Ni2CuSn (Cmcm), (001) surface, 6.5 Å film | PBE | density of states within about 0.2 eV of the Fermi level 0.611 states/eV per atom
pyrite iridium(IV) oxide, (001) surface, 9.7 Å thick film | PBE | density of states within about 0.2 eV of the Fermi level 0.743 states/eV per atom
nickelous bromide, atomically thin sheet | r²SCAN | electron affinity 4.8 eV
ThCN (C2/m) | r²SCAN | lattice constant a 7.023 Å | lattice constant b 3.959 Å | lattice constant c 7.323 Å
YScN2, (100) thin film, ~8 Å slab cut parallel to the {110} planes of the cubic parent structure | PBE | lattice constant a 3.356 Å | lattice constant b 9.409 Å | mean distance to the nearest neighbour 2.197 Å | height between the outermost atoms 6.649 Å
SbVSe4 (P2/m), sheet, 1 layer | PBE+D3(BJ) | formation energy -0.3 eV per atom
zinc-blende GaSb (F-43m), (110) surface, 13.2 Å film | TPSS | ionization energy 4.5 eV; vs measured: ionisation energy 4.91 eV ((110) face)
tetragonal KO4Br (No. 88), (001) surface, 9.8 Å thick film | RPBE (remark: doubtful: it includes the strain energy of another functional's geometry) | surface energy 0.1 J/m²
orthorhombic SnPbSi2Ge4 (No. 42) | LAK (remark: doubtful: it includes the strain energy of another functional's geometry) | formation energy 0.2 eV per atom
MgZnO2 (P4/mmm), (110) surface, 6.4 Å film | PBE | mean distance to the nearest neighbour 2.131 Å | distance between the film's outermost nuclei 4.410 Å | shortest distance between two atoms 2.099 Å
Cu2Sb-type manganese aluminum germanide | LDA | magnetic moment 0.6 μB per atom; vs measured: saturation moment per atom 0.567 μB (Cu2Sb type)
tetragonal Mg3S2Se (No. 119), neutral O_i center, 30-atom cell, chemical potentials of the pure elements | PBEsol | formation energy -0.8 eV
monoclinic In3AlGaN2As3 (No. 8) | MACE-MPA-0 (machine-learned potential) | shear modulus (Hill average) 27.19 GPa | Young's modulus (Hill average) 72.45 GPa | highest zone-centre vibration of the computed cell 608.4 cm⁻¹ | energy of mixing from In3Al2N2As3 and In3Ga2N2As3 in the Cm structure -13.11 meV/atom
Pd2GeSi (P21/m), (010) surface, 5.2 Å film | PBE | density of states within about 0.2 eV of the Fermi level 0.406 states/eV per atom
tetragonal Li2GaPTe (No. 123), (110) surface, 5.0 Å thick film | PBE (remark: doubtful: it includes the strain energy of another functional's geometry) | surface energy 0.3 J/m²
bcc gold, (110) surface, 6.9 Å thick film | PW91 (remark: doubtful: it includes the strain energy of another functional's geometry) | surface energy 0.7 J/m²; vs measured: Au (fcc, Fm-3m): mean surface energy 1.4 J/m²
ScVSi2 (Pmn21), neutral Si vacancy (next to 4 Sc, 2 Si and 3 V), 32-atom cell, from the pure elements | MACE-MPA-0 (machine-learned potential) | formation energy 2.0 eV
monoclinic VSnSe4 (No. 12), atomically thin sheet, 2 monolayers | r²SCAN (remark: doubtful) | work function 5.7 eV
vacancy-ordered double perovskite dipotassium hexabromoplatinate, (111) surface, 18.3 Å thick film | PW91 (remark: doubtful: it includes the strain energy of another functional's geometry) | surface energy 0.1 J/m²
trigonal ordered Si0.5Ge0.5 (No. 156), Sn_Ge center (site 2 of 6), substitution level 1/18 | PET-OMat-S+D3(BJ) (machine-learned potential) | substitution energy 0.4 eV
ScTaReZn (F-43m), neutral Zn-on-Sc antisite, 32-atom cell | PBEsol | density of states within about 0.4 eV of the Fermi level 0.589 states/eV per atom
monoclinic Ni3Ru5Ge2Si2 (No. 6) | PBEsol | density of states within about 0.4 eV of the Fermi level 0.792 states/eV per atom | energy of mixing from Ni4GeSi and Ru4GeSi in the Pmn21 structure 29.95 meV/atom
tetragonal BaAl4 (No. 139), (100) surface, 11.3 Å thick film | r²SCAN (remark: doubtful) | density of states within about 0.2 eV of the Fermi level 0.389 states/eV per atom
MgCdPI (P3m1), neutral P vacancy, under -1% of biaxial strain in the (0001) plane (on the ordered crystal's own axes), 36-atom cell, from the pure elements | LDA (remark: doubtful: it includes the strain energy of another functional's geometry) | formation energy 1.6 eV